YNi4Cd (F-43m): theory against experiment

### Lattice constant a
| source | value | notes |
|---|---|---|
| DFT (r2SCAN) | 6.97 Å | calculated |
| lab | 7.031 Å | single crystal, 295 K, powder XRD with Si standard |